First-principles data

compound  space group  system  theory  remark  theoretical minimum direct band gap [eV]  expt.
InBr3  C2/m  nanosheet, 1L  r2SCAN  -  3.653  -
ZrS2  P21/m  (100) slab, d_slab = 4.8 Å  optB88-vdW  -  1.018  -
Rb2AgNbS4  Fddd  (010) surface, 10.1 Å film  HSE06  -  2.402  -
Li5CuO4  -  slab model of the (100) surface, ca. 10 Å thick, in the ordered crystal's own setting, outermost Li sites occupied by Na  HISS  -  2.671  -
Hf3S4SeTe  Cm  nanosheet, N = 2 layers  HSE06+D3  -  0.902  -
Mg2Cd2ZnS5  Cm  -  r²SCAN+SOC  -  2.513  -
Tl2S2Te  Cmc21  -  HSE06  -  1.141  -
LiBaBi  P4/nmm  (100) slab, d_slab = 14.9 Å  TASK  -  1.743  -
ZnInNO  Pmc21  -  r2SCAN  -  0.217  -
K3Cl2I  P-3m1  -  HLE16  -  5.760  -
ordered In0.2Al0.8As0.6Sb0.4  C2  (100) slab, d_slab = 14.1 Å  HSEsol  -  1.067  -
Na2ThF6  P-31m  (11-20) slab, d_slab = 8.4 Å  HSE06  -  7.272  -
MgAgP  F-43m  (110) slab, d_slab = 8.6 Å  PBEsol  doubtful: the gap is so narrow that the bands may be crossed or inverted  0.017  -
Ag2ZnGeS4  Pmn21  (110) slab, d_slab = 10.2 Å  HSE03  -  2.362  bulk Ag2ZnGeS4 (tetragonal, I-42m): band gap 2.5 eV
SnS  I4/m  (100) slab, d_slab = 5.5 Å  HISS  -  2.277  bulk SnS (orthorhombic layered, Pnma): smallest direct gap 1.33 eV (single crystal, 300 K, spectroscopic ellipsometry)
Zr2TiO6  P42/mnm  (100) surface, 7.1 Å film  HISS+SOC  -  5.335  -
RbNa2TaSe4  I-42m  (100) slab, d_slab = 3.8 Å  r2SCAN  -  2.521  -
ordered Sr0.8Ca0.2S  I4/mmm  -  HSE06  -  3.493  -
RbBS2  -  (11-20) film, about 8 Å thick, with Cs for the outermost Rb  sX-LDA  -  3.302  -
MgC2  P42/mnm  -  HISS  -  4.455  -
Ca5Pb3  P63/mcm  (10-11) slab, d_slab = 10.4 Å  HSE06  -  0.274  -
ordered Mg0.4Cd0.6S  Imm2  (100) slab, d_slab = 8.1 Å  HISS+SOC  -  3.745  -
Sr2YSbO6  P21/c  (010) slab, d_slab = 8.8 Å  rev-vdW-DF2  -  2.308  -
ScNbO4  C2/m  -  MS-B86bl  -  4.106  ScNbO4 (monoclinic wolframite-type, P2/c): band gap 4.8 eV (powder, UV-vis diffuse reflectance)
Cs2RbGaF6  Fm-3m  (110) slab, d_slab = 6.5 Å  HSE06  -  6.797  -
ordered K0.5Na0.5HgBr3  R-3  -  HSE12+SOC  -  3.441  -
In3AlN3P  P3m1  (11-20) slab, d_slab = 5.3 Å  HSE12  -  1.854  -
CaInBr3  Cmcm  -  HLE17  -  4.477  -
Al2Si2P3Br3  P31m  nanosheet, 1L  rev-vdW-DF2  -  2.444  -
Lu2O2Se  P-3m1  (11-20) slab, d_slab = 3.7 Å  TM  -  2.114  -
KCuH2  C2/m  (110) slab, d_slab = 4.2 Å  HISS  -  3.266  -
Mg2CdO3  Cc  (010) surface, 10.1 Å film  HSE06  -  3.353  -